First-principles data

CoNi2Si6 in Immm was studied in GFN1-xTB (tight binding), where its atomic volume equals 14.4 Å³/atom.
Within DFT (PBEsol), Li4NbO4 in I4/m is found to have an atomic volume of 10.5 Å³/atom.
Within MACE-MPA-0+D3(BJ) (machine-learned potential), trigonal tellurium (-0.75% uniaxial strain along [11-20]) (remark: doubtful: it relaxed to a cell whose proportions differ from the given one's by over 8%) is found to have an atomic volume of 30.8 Å³/atom. In the lab, unstrained Te (P3121) shows a volume of 33.94 Å³/atom (diffraction).
Li2PbO2 in P212121 was studied in MACE-MPA-0 (machine-learned potential), where its atomic volume equals 14.3 Å³/atom.